First-principles data

Ge3Si11 [R3m] by PET-OMat-S (machine-learned potential) => single-crystal elastic constant C44 51.40 GPa, Poisson's ratio (Hill) 0.214, Vickers hardness predicted by an empirical model 8.653 GPa, longitudinal wave velocity of the polycrystalline aggregate 7.277 km/s, shear sound speed (polycrystalline) 4.391 km/s, Debye temperature (elastic) 523.7 K
LuMoN3 [Cmcm] by PBEsol => formation energy -0.97 eV/atom
MgCd2PClI2 [Pm] by PBEsol => average volume per atom 32.5 Å3/atom
Cs2Rb2OI2 [I4/mmm] by r²SCAN => average high-frequency dielectric constant 2.820, static refractive index n(0) averaged over directions 1.679
ordered In0.5Al0.5As0.5Sb0.5 [Pmm2], at 2 GPa by SevenNet-0 (machine-learned potential) => average volume per atom 28.6 Å3/atom
Ti3W2Si2C7 [R3m] by r²SCAN => density of states within about 0.4 eV of the Fermi energy 0.255 states/eV per atom
Na2PdH6 [Fm-3m] by r²SCAN => average electron effective mass 0.43 m_0
CsTlTaSI5 [Imm2] by HSE06 => mean bond length at the Tl site for 12-fold coordination 4.154 Å
Cu4ZrS4 [I-42m] by PBEsol => Debye temperature (elastic) 352.1 K
SrCaPt3Zn [R3m] by HSE06 => average volume per atom 19.3 Å3/atom
AgZnAsO4 [I-4] by PBEsol => single-crystal elastic constant C33 42.07 GPa, single-crystal elastic constant C44 20.67 GPa, Poisson's ratio (Hill) 0.351, longitudinal wave velocity of the polycrystalline aggregate 3.667 km/s, shear sound speed (polycrystalline) 1.757 km/s, Debye temperature (elastic) 241.2 K
TaMo6 [R-3m], +1% biaxial strain in the (0001) plane by PBEsol (remark: without LO-TO splitting) => highest Γ-point phonon frequency 235 cm-1
AuAsTe4 [C2/m], -0.75% uniaxial strain along [100] by HSE06 => calculated band-gap energy 0.00 eV
TiCu2Al2 [I4/mmm] by SCAN+rVV10 => magnetic moment per atom 0.17 Bohr magnetons per atom
TiRe3S5Te3 [P3m1] by LDA => calculated band-gap energy 0.00 eV
ordered Hg0.4Zn0.6S0.2Se0.8 [R3m], +1.2% biaxial strain in the (11-20) plane by r²SCAN => ε_zz (z normal to the (11-20) plane) -1.047 %
AgBiW2O8 [I-4] by HSE06 => calculated band-gap energy 3.88 eV
MgCdGe2P3As [P1], +4.5% uniaxial strain along [010] by B1WC => calculated band-gap energy 1.69 eV
CaSn2Se3 [P-3m1] by r²SCAN => average volume per atom 27.4 Å3/atom
BaNiGe [P4/nmm] by MACE-MPA-0 (machine-learned potential) => lowest zone-centre optic mode frequency (negative when imaginary) 34.96 cm-1
LaCuO2 [P63/mmc] by AM05 (remark: doubtful) => directional harmonic mean hole mass ⟨1/m_h*⟩⁻¹ 1.914 m_0
Zr4InGa [I422] by PBEsol => single-crystal elastic constant C33 174.6 GPa, single-crystal elastic constant C44 74.54 GPa, Drude ħω_p (rms average over x, y and z) 3.707 eV, free-carrier plasma energy in the ab plane 3.269 eV, unscreened plasma frequency along c 4.454 eV, ρ_0λ averaged over transport directions 13.50 10⁻¹⁶ Ω m²
r-boron nitride by rev-vdW-DF2 => average volume per atom 8.9 Å3/atom; vs expt.: BN (F-43m): volume 5.91 Å³/atom (diffraction)
ordered Cd0.5Hg0.5S0.75Se0.25 [Pmm2] by Stillinger-Weber (force field) => average volume per atom 25.7 Å3/atom
GaZn2Ge [R3m] by PBEsol => formation energy 0.15 eV/atom
LaScGa2 [P4/mmm] by BEEF-vdW (remark: without LO-TO splitting) => highest Γ-point phonon frequency 194 cm-1
LaGaSe2 [P21], at 1 GPa by r²SCAN => lowest zone-centre optic mode frequency (negative when imaginary) 25.85 cm-1
ordered GaAs0.25P0.75 [Amm2] by HSE06 => highest Γ-point phonon frequency of the simulation cell 393.5 cm-1, E_mix (ref. GaAs and GaP, both P42/mnm) 6.061 meV/atom
Y2TiAlC [P4/mmm] by HSE06 (remark: doubtful: it includes the strain energy of another functional's geometry) => E_mix (ref. Y3AlC and Ti3AlC, both Pm-3m) 119.1 meV/atom
LaAuZn3 [I4mm], on the lattice of SrAuZn3 by HSE06 => density of states within about 0.2 eV of the Fermi energy 0.550 states/eV per atom
ordered ScSb0.5P0.5 [P63/mmc] by r²SCAN => density of states within about 0.2 eV of the Fermi energy 0.251 states/eV per atom
Mg2SeTe [I-42d] by r²SCAN => formation energy -1.25 eV/atom